Simulation summary

[OFR2] zinc-blende BeS (F-43m), +2% biaxial strain in the (110) plane: atomic volume = 15 Å3/atom
[SCAN+rVV10] gallium oxide (R3m, rhombohedral): atomic volume = 10 Å3/atom [experiment: Ga2O3 (C2/m): volume = 10.44 Å³/atom (273 K, diffraction)]
[hybrid DFT (HSE06)] Sr₄Ag (Pm3̄m, cubic): formation enthalpy = -0.1 eV/atom
[hybrid DFT (HSE06)] Cd₇ZnS₈ (P3m1, trigonal): calculated smallest direct gap = 2.241 eV